Computed values

Task: estimate the r²SCAN+rVV10, corrected for spin-orbit coupling result for 2H-Se$_2$W in P6$_3$/mmc.
Answer: E$_f$ -0.59 eV atom⁻¹
Experiment gives it a formation enthalpy of -185.3 kJ/mol (298 K).

Q: What does PBE0 give for rutile NiF2 in P42/mnm?
A: The B$_0$ is 119 GPa.
In the lab, it shows a bulk modulus of 120.7 GPa (adiabatic).

Task: estimate the vdW-DF2 result for L12 Pd$_3$Sn.
Answer: unit-cell parameter a 4.188 Å
In experiments on it, a = 3.976 Å (single crystal, powder X-ray diffraction).

Q: What does DFT (PBE) give for orthorhombic CuGeO$_3$?
A: The calculated band gap is 0.93 eV.
When it is measured, the optical gap is 3.5 eV (roughly, at an unstated temperature, from the absorption edge).